{"formula": "trigonal TeBiBr", "sg": "P3m1", "experiment": "formation enthalpy -127.2 kJ/mol (298 K, from decomposition vapour pressure data)", "xc": "PET-OMat-S+D3(BJ) (machine-learned potential)", "heat of formation [eV/atom]": -0.6}
{"formula": "monoclinic ZnCdGa4O8", "sg": "C2/m", "case": "sheared by +3.6% between the [001] and [010] axes", "xc": "r²SCAN", "lowest optical phonon frequency at Γ (imaginary shown as negative) [cm^-1]": 75.70, "orientationally averaged electronic relative permittivity εr,∞": 4.162, "orientationally averaged refractive index in the long-wavelength limit": 2.040}
{"formula": "monoclinic CsH2N", "sg": "P21/m", "xc": "r²SCAN", "static εr": 16}
{"formula": "tetragonal Cd3Pt4Ga", "sg": "I4/mmm", "xc": "r²SCAN", "remark": "without LO-TO splitting", "ω_max(Γ) [cm^-1]": 192}
{"formula": "rhombohedral ScGaN2", "sg": "R-3m", "case": "at a pressure of 7.5 GPa", "xc": "r²SCAN", "volume per atom [A^3/atom]": 10}
{"formula": "monoclinic Y2CuAgSn", "sg": "Pm", "xc": "SevenNet-0 (machine-learned potential)", "highest Gamma-point phonon wavenumber of the calculated cell [cm^-1]": 170.8}
{"formula": "monoclinic In2GaAl3As4Sb2", "sg": "Cm", "xc": "WC", "computed energy band gap [eV]": 0.0}
{"formula": "CsKPt3Se4", "sg": "Fmm2", "xc": "BEEF-vdW", "hole conductivity effective mass (directional harmonic mean) [m_0]": 0.959, "polycrystalline shear modulus in the Voigt-Reuss-Hill approximation [GPa]": 6.34, "Hill Young's modulus EH [GPa]": 16.80, "highest Gamma-point phonon wavenumber of the calculated cell [cm^-1]": 219.4, "K2Pt3Se4–Cs2Pt3Se4 mixing energy (Fmmm endmembers as reference) [meV/atom]": 6.616, "Poisson's ratio from the Hill-averaged bulk and shear moduli": 0.326}
{"formula": "trigonal Ti3ZrC2As2", "sg": "P3m1", "case": "using the Ti3TaC2As2 cell parameters", "xc": "HSEsol+SOC", "computed energy band gap [eV]": 0.0}
{"formula": "Ga2MoWO8F2", "sg": "P-4m2", "xc": "DD-RSH-CAM", "computed energy band gap [eV]": 6.9}
{"formula": "cubic AgCu", "sg": "Pm-3m", "xc": "WC", "volume per atom [A^3/atom]": 14}
{"formula": "wurtzite CdSe", "sg": "P63mc", "xc": "HSE", "lowest optical phonon frequency at Γ (imaginary shown as negative) [cm^-1]": 36.79}
{"formula": "tetragonal SrPt2In2", "sg": "I4/mmm", "xc": "PET-OMat-S (machine-learned potential)", "polycrystalline shear modulus in the Voigt-Reuss-Hill approximation [GPa]": 18.92, "Hill Young's modulus EH [GPa]": 52.53, "elastic stiffness coefficient c11 [GPa]": 89.61, "elastic stiffness coefficient c12 [GPa]": 62.40, "elastic stiffness coefficient c13 [GPa]": 74.39, "elastic stiffness coefficient c33 [GPa]": 119.8}
{"formula": "monoclinic CoC2N2SeS", "sg": "Cm", "xc": "N12-SX", "remark": "doubtful: the run may have ended in a false, metastable or unconverged electronic or spin state", "largest atomic spin magnetic moment [μB]": 0.853}
{"formula": "orthorhombic Cu2CdVS2Se2", "sg": "Fmm2", "xc": "WC", "remark": "doubtful: it includes the strain energy of another functional's geometry", "heat of formation [eV/atom]": -0.4}
{"formula": "rhombohedral In5PBi2Sb2", "sg": "R3m", "xc": "r²SCAN", "volume per atom [A^3/atom]": 34}